Calculated properties

## tungsten, (110) surface plane, 6.8 Å thick
EAM (force field) results
surface energy σ: 2.31 J m⁻²
experiment: W (Im-3m): mean surface energy 2.9 J/m² (crystal-vapor)

## Pb2SeS (space group P4/mmm, No. 123)
MACE-MPA-0 (machine-learned potential) results
ΔHf: -0.55 eV/atom

## WMoSe4 (space group P-6m2, No. 187)
rev-vdW-DF2 results
theoretical largest eigenvalue gap in the neighborhood of the Fermi level: 0.859 eV
theoretical E_LUMO − E_HOMO: 0.859 eV
experiment: Mo0.5W0.5Se2 (monolayer, P63/mmc): optical gap 1.57 eV (monolayer, 300 K, photoluminescence)

## Zr4AuP (space group P4/mcc, No. 124), (101) surface plane, 8.3 Å thick
PET-OMAD-S (machine-learned potential) results
surface energy σ: 1.60 J m⁻²

## VAl (space group P4/mmm), (110) surface, 15.1 Å film
PBE results
E_vac − EF: 4.28 eV

## stishovite (silica), neutral interstitial F, 24-atom supercell, Si-rich conditions
LDA results
remark: doubtful: it includes the strain energy of another functional's geometry
formation energy E_f: 4.85 eV

## GST124 (space group R-3m, No. 166), neutral native Te interstitial, 28 atoms per supercell, pure elements as reference
MACE-MPA-0 (machine-learned potential) results
formation energy E_f: 1.20 eV

## Sn2GeSe6 (space group C2/m, No. 12), nanosheet, 1L
revTPSS results
theoretical energy band gap: 0.43 eV

## NiCu5 (space group C2/m, No. 12), (100) surface plane, 12.2 Å thick
PBE results
E_vac − EF: 4.77 eV

## Mg2ZnO3 (space group C2/m), (010) surface, 13.6 Å film
PBE results
ionization potential (IP): 5.15 eV

## NbReSi4 (space group C2/m, No. 12)
PBE results
N(E) within ~0.4 eV of EF: 0.207 states/eV per atom

## epsilon-Ag3Sn
r²SCAN results
remark: doubtful: it includes the strain energy of another functional's geometry
ΔHf: 0.02 eV/atom
experiment: formation enthalpy -16.7 kJ/mol (ε, 298 K, nominal composition Ag0.744Sn0.256, tin solution calorimetry)

## SrPb (space group Cmcm, No. 63), (010) surface plane, 18.3 Å thick
PET-MAD-S 1.6 (machine-learned potential) results
surface energy σ: 0.34 J m⁻²

## HfZrO4 (space group Pc), (010) surface, 5.0 Å film
r²SCAN results
theoretical minimum direct band gap: 4.025 eV

## Li4MoCrO8 (space group Amm2), Mg substituting for Li (site 1 of 3), 1 in 8
PBEsol results
a-axis length: 6.323 angstrom
unit-cell parameter b: 5.845 angstrom
c-axis length: 8.556 angstrom
average distance from the dopant site to its 4 nearest neighbors: 2.014 angstrom
relative change in volume per atom: 1.349 %

## CuPt-ordered GaAlAs2 (space group R3m), (11-20) surface, 4.0 Å film
PBE results
theoretical minimum direct band gap: 1.956 eV

## IrPtGe2 (space group Pmn2_1, No. 31), (100) surface plane, 3.7 Å thick
PBEsol results
surface energy σ: 1.28 J m⁻²

## Ni2TlS2 (space group I4/mmm)
PBEsol results
a-axis length: 3.718 angstrom
c-axis length: 12.54 angstrom
experiment: a = 3.79, c = 12.77 Å (ThCr2Si2-type tetragonal, 300 K, powder XRD)

## NiAs-type iron selenide, (11-20) surface plane, 3.8 Å thick
PBE results
surface energy σ: 0.22 J m⁻²

## CoPdNi (space group I4mm, No. 107), (110) surface plane, 3.7 Å thick
PBEsol results
net magnetization: 1.02 μ_B/atom

## ZrReSi (space group P31m, No. 157), substitutional Sc impurity at the Zr site, 1/9 substitution
PBE results
N(E) within ~0.4 eV of EF: 0.343 states/eV per atom

## silver perrhenate (space group I4_1/a, No. 88)
BLYP results
remark: doubtful: it includes the strain energy of another functional's geometry
ΔHf: -1.40 eV/atom
experiment: formation enthalpy -176 kcal/mol (298 K)

## FeCl2 (space group R-3m), sheet, 4 layers
LDA (VWN) results
net magnetization: 1.33 μ_B/atom

## InGaNAs (space group R3m, No. 160)
PBEsol results
volume: 18.7 Å3/atom